Simulation summary

According to rev-vdW-DF2, alpha-SnO (+1.2% biaxial strain parallel to (001)) has a volume of 18.2 Å³/atom. Experiment gives unstrained SnO (P4/nmm) a volume of 17.48 Å³/atom (diffraction).
According to DFT (PBEsol), SiSn (Cm) (-1.5% biaxial strain in the (001) plane) has a volume of 26.1 Å³/atom.
At the DFT (r2SCAN) level, rock-salt ZrN (+3% biaxial strain parallel to (001)) shows a volume of 12.7 Å³/atom. As measured, unstrained ZrN (Fm-3m) has a volume of 11.99 Å³/atom (diffraction).
At the DFT (PBEsol) level, RuV2NbO8 (Cm, No. 8) (uniaxial strain ε = +2.25% along [001]) shows a volume of 12.1 Å³/atom.
According to LAK, Zn5S3SeTe (Imm2, No. 44) (-1.5% biaxial strain parallel to (001)) has a volume of 22.5 Å³/atom.
At the DFT (r2SCAN) level, Cu2InAlSe4 (P-3m1) shows a volume of 24.1 Å³/atom.
At the PET-OMat-S+D3(BJ) (machine-learned potential) level, HfZrS4 (P-3m1, No. 164) shows a volume of 21.7 Å³/atom.
At the DFT (PBE) level, TiSnSi2O8 (P3) shows a volume of 19.5 Å³/atom.
At the DFT (PBE) level, CdMnSSe (P3m1, No. 156) (↑↓↑↓ spin stacking of (10-10) planes) shows a volume of 25.5 Å³/atom.
According to DFT (PBEsol), TiSiO4 (I41md, No. 109) has a volume of 9.2 Å³/atom.
At the DFT (PBEsol) level, Sr3TiRuO7 (I4mm) (-1.5% biaxial strain in the (110) plane) shows a volume of 12.5 Å³/atom.
At the DFT (PBE) level, MgW (Cmmm, No. 65) shows a volume of 17.2 Å³/atom. As measured, MgW (P2/c) has a volume of 32.58 Å³/atom (diffraction).